Computed values

| compound | space group | case | method | remark | result | experiment |
|---|---|---|---|---|---|---|
| orthorhombic MoSi₂ | Fddd, #70 | (311) facet | r2SCAN | - | electron work function 4.52 eV | MoSi2 (I4/mmm): work function = 4.73 eV |
| tetragonal Ta₂Ca₃O₈ | I4₁/a, #88 | (211) facet | r2SCAN | - | ionization potential (IP) 5.88 eV | - |
| tetragonal YbBaF₄ | I4₁/amd, #141 | - | r2SCAN | - | density ρ 6.37 g/cm³; decomposition energy (negative if stable) 34 meV per atom; cohesive energy of the solid 5.33 eV atom⁻¹ | - |
| tetragonal Zn₃Ag | P-4m2, #115 | - | r2SCAN | - | heat of formation -0.02 eV atom⁻¹ | Zn3Ag (P63/mmc): formation enthalpy = -21.8 kJ/mol (298 K) |
| tetragonal Nb₃TiAg₈Sr₃O₁₃ | P4/n, #85 | (001) facet | r2SCAN+rVV10 | - | γ_surf 0.60 J/m^2 | - |
| AgCuSb2S4 | P21/m | - | r2SCAN | - | density ρ 5.02 g/cm³; decomposition energy (negative if stable) 17 meV per atom; cohesive energy of the solid 3.24 eV atom⁻¹ | - |
| orthorhombic CoThGe | Pnma, #62 | - | r2SCAN, from the Fermi surface | - | mean free-carrier plasma frequency ωpl 1.30 eV | - |
| tetragonal Cu₂BaO₂ | I4₁/amd, #141 | - | HSE06 | - | position of the strongest Raman peak (HSE06) 485 1/cm; HSE06 differential Raman cross section per unit volume of the most intense peak above 50 cm⁻¹ 31.9 10⁻⁹ per cm and steradian; HSE06 Raman efficiency summed over all non-longitudinal modes above 50 cm⁻¹ 63.8 10⁻⁹ per cm and steradian; area of the most intense Raman band as a percentage of the total spectral area (HSE06) 50 %; maximum phonon frequency ω_max at Γ (HSE06, no NAC) 607 1/cm | - |
| orthorhombic Cr₃LaO₆ | Cmcm, #63 | - | r2SCAN+U | - | mean atomic volume 12.7 A^3/atom | - |
| Cu5AgBe4 | P4mm | spin-orbit: if heavy | isotropic Eliashberg theory in r2SCAN | - | r2SCAN superconducting transition temperature from isotropic Eliashberg theory including any spin-orbit correction 0.0 K | - |
| hexagonal Ba₃SiO | P6₃/m, #176 | - | HSE06 | - | calculated minimum direct band gap 1.13 eV; calculated band gap in the presence of spin-orbit coupling 1.11 eV | Ba3SiO (orthorhombic inverse perovskite, Pnma): band gap = 0.62 eV (ceramic, 300 K, diffuse reflectance) |
| rhombohedral ordered Mg₀.₈Hg₀.₂S | R3m, #160 | - | HSE06 | - | lattice thermal conductivity along the a axis at 300 K from the Boltzmann transport equation with HSE06 10.69 W m⁻¹ K⁻¹; bb component of the lattice thermal conductivity tensor at 300 K (BTE with HSE06 force constants) 10.69 W m⁻¹ K⁻¹; HSE06 lattice thermal conductivity κ_lat in the c direction at 300 K from the phonon Boltzmann equation 1.49 W m⁻¹ K⁻¹; Λ50 at 300 K (phonon BTE, HSE06) 24.4 nm; Tr(κL)/3 of the isotope-pure crystal at 300 K from the phonon Boltzmann equation with HSE06 7.94 W m⁻¹ K⁻¹; fraction of the scattering of heat-carrying phonons arising from four-phonon (4ph) processes in an HSE06 Boltzmann transport calculation at 300 K 18.1 % | - |
| hexagonal Nb₂Ge | P-62m, #189 | - | r2SCAN | the magnetic order is undecided | total magnetic moment per atom 0.03 μ_B/atom | - |
| trigonal Be₁₂AgPt₃HfLi | P3m1, #156 | temperature: 300 | Boltzmann equation in PET-MAD, on a structure that the potential relaxed and DFT didn't | - | ratio of coherences' conductivity κC to total lattice thermal conductivity at 300 K (Boltzmann equation, machine-learned force field) 7.75 %; proportion of heat-carrying phonon scattering due to 4-phonon interactions at 300 K (Peierls-Boltzmann equation, machine-learning force field) 6.6 %; phonon mean-free-path at a normalised accumulated thermal conductivity of 0.5 at 300 K (Peierls–Boltzmann equation, ML interatomic potential) 55.5 nm; phonon thermal conductivity along a at 300 K from the BTE with MLIP force constants 5.28 W m⁻¹ K⁻¹; phononic thermal conductivity κph parallel to the crystallographic b axis at 300 K from the BTE with a machine learning potential (MLP) 5.28 W m⁻¹ K⁻¹; κL,c(300 K) from MLIP + phonon BTE 3.36 W m⁻¹ K⁻¹ | - |
| monoclinic Te₄S | C2, #5 | - | HSE06 | - | calculated band gap 0.96 eV | - |
| trigonal CdMg₂O₃ | P-3m1, #164 | - | HSE06 | - | calculated minimum direct band gap 3.81 eV | - |
| orthorhombic Al₂MgAs₂Se | Imm2, #44 | - | r2SCAN+rVV10 | - | modulus of elasticity in shear 31 GPa; Young's modulus 81 GPa | - |
| ZnGa2GeP4 | I-42m | - | r2SCAN+rVV10 | - | density ρ 4.19 g/cm³; decomposition energy (negative if stable) 1 meV per atom; cohesive energy of the solid 3.65 eV atom⁻¹ | - |
| rhombohedral NiCoZr₂GeSb | R3m, #160 | (11-20) facet, spin-paired calculation | r2SCAN | - | ionization potential (IP) 4.01 eV | - |
| Mg2Ga2SeS4 | P-3m1 | - | r2SCAN+rVV10 | - | calculated band gap 0.89 eV | - |
| tetragonal BeI₂ | I4₁/acd, #142 | (101) facet | r2SCAN+rVV10 | - | γ_surf 0.21 J/m^2 | - |
| rhombohedral ordered GeTe₀.₂₅Se₀.₇₅ | R3m, #160 | - | r2SCAN+rVV10 | - | heat of formation -0.13 eV atom⁻¹ | - |
| monoclinic WV₂Bi₂Cs₂O₁₂ | C2/c, #15 | - | PBEsol | - | heat of formation -2.07 eV atom⁻¹ | - |
| MgIrIn | P42/mmc | (112) surface | r2SCAN | - | γ_surf 1.28 J/m^2 | - |
| tetragonal W₂TaGeSi₅ | I4mm, #107 | - | Meep, on r2SCAN | - | wire grid polarizer contrast ratio at 365 nm 67.3 dB; WGP transmission T (λ = 365 nm) 58 % | - |
| tetragonal VPt₂O₆ | P4₂/mnm, #136 | - | r2SCAN+U | - | modulus of elasticity in shear 103 GPa; Young's modulus 273 GPa | - |
| tetragonal ReKO₄ | I4₁/amd, #141 | - | HSE06 | - | calculated minimum direct band gap 5.82 eV | - |
| β-HfSrS₃ | - | gap: HSE06, wavelength: 248, thickness: 500 | r2SCAN+rVV10 | - | calculated EP at the smallest direct gap 1.38 eV | - |
| ilmenite CdSnO3 | R-3 | - | HSE06+D3 | - | calculated minimum direct band gap 3.04 eV; density ρ 7.31 g/cm³; decomposition energy (negative if stable) 2 meV per atom | band gap = 3.07 eV (ilmenite); CdSnO3 (perovskite type, Pnma): density = 7.615 g/cm³ (X-ray cell volume) |
| trigonal Mn₂HgSrBa₃O₉ | P321, #150 | - | r2SCAN+U | - | maximum atomic magnetic moment μ_max 2.62 μ_B; spontaneous magnetization 0.00 T; energy change from FM to the most stable non-FM ordering -10.4 meV per magnetic atom | - |
| tetragonal ordered AgI₀.₅Br₀.₅ | I-42d, #122 | - | r2SCAN+rVV10 | - | calculated band gap 1.58 eV | - |
| monoclinic ScBaSb₂ | P2₁/c, #14 | - | optB86b-vdW | - | mean atomic volume 33.2 A^3/atom | - |